| crystal | symmetry | system | method | remark | result | experiment |
|---|---|---|---|---|---|---|
| Mn2SiO4 | Pnma | - | revPBE | - | K0 106 GPa | bulk modulus 128.9 GPa (300 K, adiabatic, isotropic average) |
| orthorhombic tungsten ditelluride | - | - | r2SCAN+D4 | - | magnetization M 0.00 μB per atom | - |
| chalcopyrite cadmium tin phosphide | I-42d | - | LAK | - | atomic volume 26.7 A^3/atom | - |
| Fe2VSn | Fm-3m | - | revPBE+D3 | - | lattice constant a 5.922 Å | a = 5.959 Å (diffraction) |
| BaSnS2 | P21/c | on the r2SCAN+rVV10 structure | evGW0 | - | theoretical smallest direct gap 3.07 eV | band gap 2.4 eV (monoclinic) |
| CaZnOS (calcium zinc oxysulfide) | P63mc | - | LDA | - | lattice constant a 3.685 Å; c-axis length 11.068 Å | a = 3.755 Å (hexagonal) |
| Sr2SnSe5 | P21212 | - | PBE0 | - | lattice constant a 12.124 Å; b-axis length 16.731 Å; c-axis length 8.732 Å | a = 12.057, b = 16.583, c = 8.639 Å (293 K, diffraction, on the paper's own axes) |
| CsCl-type thallium bromide | Pm-3m | - | r2SCAN-L | - | atomic volume 32.2 A^3/atom | volume 31.52 Å³/atom (diffraction) |
| fcc calcium | - | - | LAK | - | G_iso 10.0 GPa; polycrystalline Young's modulus E 25.6 GPa; isotropic Poisson's ratio 0.275; elastic stiffness coefficient c11 23.9 GPa; elastic stiffness coefficient c12 16.5 GPa; elastic stiffness coefficient c13 16.5 GPa | shear modulus 7.4 GPa (fcc), Young's modulus 21 GPa (fcc), Poisson's ratio 0.3 (polycrystal, 298 K), C11 27 GPa, C12 18.2 GPa |
| lacunar spinel GaMo4S8 | F-43m | - | r2SCAN | - | lattice constant a 9.798 Å | a = 9.73 Å (single crystal, X-ray diffraction) |
| K2AgIn3Se6 | C2/c | - | AM05 | - | lattice constant a 11.763 Å; b-axis length 11.744 Å; c-axis length 21.523 Å; unit cell parameter beta 98.16 ° | - |
| rock-salt cadmium oxide | - | - | BEEF-vdW | - | atomic volume 13.8 A^3/atom | volume 12.94 Å³/atom (diffraction) |
| Gd(NO3)(OH)2 | P21 | - | BEEF-vdW | - | E_form -1.47 eV atom⁻¹ | - |
| Heusler Ni2VSn | Fm-3m | - | rev-vdW-DF2 | - | E_form -0.13 eV atom⁻¹ | - |
| periclase (magnesium oxide) | - | - | r2SCAN+D3 | - | highest Γ-point phonon frequency including LO-TO splitting 730 cm⁻¹; longitudinal optical phonon frequency at the Γ point 730 cm⁻¹ | zone-centre LO phonon 725 cm⁻¹ (cubic) |
| NiAs-type nickel(II) sulfide | - | - | BLYP | - | lattice constant a 3.540 Å; c-axis length 5.397 Å | a = 9.616 Å (hexagonal) |
| Fe2B2O5 (iron pyroborate) | P-1 | - | rev-vdW-DF2 | in its own antiferromagnetic order | magnetization M 0.00 μB per atom | - |
| Hg7InS6Cl5 | P-1 | - | r2SCAN+D3 | - | atomic volume 25.3 A^3/atom | volume 25.02 Å³/atom (293 K, diffraction) |
| monoclinic europium phosphate | - | - | PBE+D3 | - | magnetization M 1.00 μB per atom | - |
| CsCl-type CsBr | Pm-3m | on the r2SCAN+rVV10 structure | G0W0@PBE | - | theoretical VBM–CBM gap 7.08 eV | band gap 7.5 eV (mean value) |
| rock-salt hafnium nitride | Fm-3m | - | PBE | - | P-wave velocity 5.86 km/s; shear sound velocity 3.34 km/s; Debye temperature 481 K | Debye temperature 291 K (NaCl type, 298 K, diffraction, X-ray Debye-Waller factors) |
| L12 Fe3Pt | - | - | r2SCAN+rVV10, corrected for spin-orbit coupling | - | E_form -0.14 eV atom⁻¹ | - |
| V2GeC | P63/mmc | - | BLYP | - | atomic volume 12.5 A^3/atom | - |
| ThMn12-type titanium beryllide | - | - | r2SCAN, at 300 K with vibrations | - | atomic volume 8.7 A^3/atom | - |